First-principles data

Co2 Ni1 Si6 (space group P-3m1, no. 164), (10-10) surface plane, 13.2 Å film | r²SCAN | workfunction: 4.96 eV
Ge3Si (space group R3m), Al substituting for Si, 1 in 7 | DFT-LDA (remark: doubtful) | substitution energy E_sub: 0.38 eV
Ge11 Si3 Sn2 (space group Pm, no. 6) | SevenNet-l3i5 (machine-learned potential) | bulk modulus B: 58 GPa
B2 Fe1 Ni1, (010) surface slab, about 7 Å thick (on the ordered crystal's own axes) | PBE+rVV10L | electronic density of states near the Fermi level (within about 0.2 eV): 0.550 states/eV per atom | DOS spin polarization near EF: -17.94 % | largest on-site spin moment: 1.974 Bohr magnetons
Ga1 In1 S1 Se1 (space group P3m1, no. 156), 2D form, 1 layer | PET-OMAD-S+D3(BJ) (machine-learned potential) | energy of cleavage: 0.52 J/m^2
Ge1 Pd1 Pt1 Si1 (space group Pmn2_1, no. 31) | GGA-PBEsol | ΔHf: -0.60 eV atom⁻¹
Al1 In1 N4 Y2 (space group P3m1, no. 156), (11-20) surface plane, 5.4 Å film | GGA-PBEsol | valence band maximum below the vacuum level: 3.87 eV
Ta2O5 (space group Pmmn) | r²SCAN | cell volume per atom: 13.9 Å³ per atom; vs lab value: Ta2O5 (Pmmm): volume = 12.73 Å³/atom (diffraction)
Cu2 Li1 Sn1 (space group P6_3/mmc, no. 194), (10-10) surface plane, 7.3 Å film | GGA-PBE | surface energy σ: 1.49 J/m^2
Nb3 Sb1 (space group P4_2/mmc, no. 131), Zr at the Nb position (site 1 of 2), under -2.4% of biaxial strain in the (001) plane, 1 in 24 | GGA-PBEsol | electronic density of states near the Fermi level (within about 0.4 eV): 0.599 states/eV per atom
Al1 Ga1 Ni2 (space group Fm-3m, no. 225), (110) surface plane, 8.1 Å film | GGA-PBEsol | workfunction: 4.81 eV
Lu (space group P6_3/mmc, no. 194), (0001) surface plane, 10.9 Å film | PBE+SOC | electronic density of states near the Fermi level (within about 0.2 eV): 2.208 states/eV per atom